PBE run on Ca2N(11-20) surface (R-3m), 3.6 Å thick film (remark: doubtful) finished: work function = 2.09 eV; vs experimental value: Ca2N (R-3m): work function = 2.6 eV (plane perpendicular to the anionic electron layer)
PBE run on ErTlSeTe (R3m) finished: mean Fermi velocity = 0.826 10⁵ m/s, largest spin moment on one atom = 2.611 μB
revPBE+D3(BJ) run on In2SeS (P3m1), sheet, 1 layer (remark: doubtful) finished: electron affinity = 4.43 eV
GFN1-xTB (tight binding) run on moissanite-6H (SiC), Sb_Si center (site 3 of 3), substituted fraction x = 1/24 finished: calculated widest gap near the Fermi level = 2.158 eV, calculated gap between filled and empty levels = 0.000 eV; vs experimental value: undoped SiC (6H, P63mc): band gap = 3.0 eV (UV-Vis-NIR transmission)
PBE0 run on Sn2GeSiO8 (Cmmm), Bi substituting for Sn, 1 in 4 finished: calculated widest gap near the Fermi level = 1.141 eV, calculated gap between filled and empty levels = 0.000 eV
PBE run on HfZr (P-6m2), (11-20) surface, 12.9 Å film finished: surface energy = 1.74 J/m²
WC run on Sc2Pb, slab cut parallel to the (10-10) plane, ~9 Å thick finished: density of states within about 0.2 eV of the Fermi level = 1.621 states/eV per atom
PBE run on Al2O3, slab cut parallel to the (100) plane, ~12 Å thick, outermost Al replaced by Ga finished: ionization energy = 7.12 eV